Simulation summary

titanium molybdenum telluride (TiMoTe4) (P-6m2), +1.5% shear strain between [11-20] and [0001] by rVV10 => ⟨d_NN⟩ 2.788 Å, shortest Mo nearest-neighbour distance 2.782 Å, first-shell Mo bond distance (max.) 2.784 Å
molybdenum tungsten selenide (Mo3WSe8) (Pmm2) by PBE+D3(BJ) => mean atomic volume 20 Å3/atom
strontium zinc antimonide (SrZn2Sb2) (P-3m1), -3% uniaxial strain along [11-20] by r2SCAN => mean lateral strain ε_lat 0.717 %
AlB3N4 (Imm2), at 1.5 GPa by PET-MAD-S 1.6+D3(BJ) (machine-learned potential) => mean atomic volume 10 Å3/atom
zirconium tungsten molybdenum nitride (ZrW2MoN4) (P2/m), -3% biaxial strain in the (001) plane, other dimensions held by PET-OMAD-S (machine-learned potential) => energy difference ΔE with respect to the unstrained lattice 45.67 meV per atom, average in-plane stress (tensile positive) -25.37 GPa
rock-salt LaSe (Fm-3m) by PET-MAD-S 1.6 (machine-learned potential) (remark: without LO-TO splitting) => highest phonon wavenumber at q = 0 (without LO–TO splitting) 169 cm^-1
cubic perovskite rubidium cadmium fluoride by GW (G0W0 from PBE) => computed band-gap energy 6.1 eV
Si7C4Ge3 (R3m) by LDA => mean atomic volume 14 Å3/atom
alpha-germanium selenide (Pnma), -0.8% biaxial strain in the (100) plane by LDA => mean atomic volume 21 Å3/atom; vs experimental value: unstrained GeSe (Pnma): volume = 22.91 Å³/atom (diffraction)
GeSi4C4Sn (R3m), +1.6% biaxial strain in the (0001) plane by PBE => (0001) out-of-plane strain -0.734 %
calcite-type indium borate by r²SCAN+rVV10 => C33 202.0 GPa, C44 74.52 GPa, isotropic Poisson ratio (VRH) 0.310, longitudinal sound velocity v_l (polycrystalline) 7.154 km s⁻¹, polycrystalline transverse sound velocity 3.756 km s⁻¹, elastic-constant Debye temperature T_D 572.8 K
TiAl3-type VPd3, on the lattice of TaPd3 by PBEsol => computed band-gap energy 0.0 eV
Li8PbGeO8 (Amm2) by PBE => formation energy -1.8 eV/atom
Ni3Pb2S2 (R-3m), -1.5% biaxial strain in the (0001) plane by r2SCAN => (0001) out-of-plane strain 1.483 %
Zn3B2Ge3C2 (P-6m2) by PET-OMat-S (machine-learned potential) => C44 29.59 GPa, isotropic Poisson ratio (VRH) 0.324, longitudinal sound velocity v_l (polycrystalline) 5.191 km s⁻¹, polycrystalline transverse sound velocity 2.647 km s⁻¹, elastic-constant Debye temperature T_D 372.9 K
platinum diselenide, two-dimensional crystal, +0.5% uniaxial strain in its plane, at right angles to a shortest lattice vector by r2SCAN (remark: doubtful) => electron band mass 0.31 m0
GeSi2C3 (Imm2) by PBE => formation energy 0.5 eV/atom
titanium dioxide (Fd-3m) by PBEsol => static relative permittivity 7; vs experimental value: TiO2 (phase not stated): static permittivity = 100 (same at 1 MHz)
silica (P1) by PBEsol => mean atomic volume 17 Å3/atom; vs experimental value: volume = 14.74 Å³/atom (diffraction)
platinum nickel silicide (Pt3NiSi4) (Cmc2_1) by SevenNet-0 (machine-learned potential) (remark: without LO-TO splitting) => highest phonon wavenumber at q = 0 (without LO–TO splitting) 354 cm^-1
lithium hydride (Fm-3m), -2% biaxial strain in the (001) plane by rev-vdW-DF2 => computed band-gap energy 2.8 eV
tetragonal silicon disulfide (I-42d), -1.5% biaxial strain in the (001) plane by r2SCAN => energy difference ΔE with respect to the unstrained lattice 0.902 meV per atom, average in-plane stress (tensile positive) -0.385 GPa
Mg7Ti intermetallic (P-6m2), -0.75% biaxial strain in the (0001) plane by PBE => mean atomic volume 22 Å3/atom
ReSnS2Te2 (Imm2), -0.5% biaxial strain in the (100) plane by r2SCAN => first-shell Te bond distance (max.) 3.064 Å, (100) out-of-plane strain 0.179 %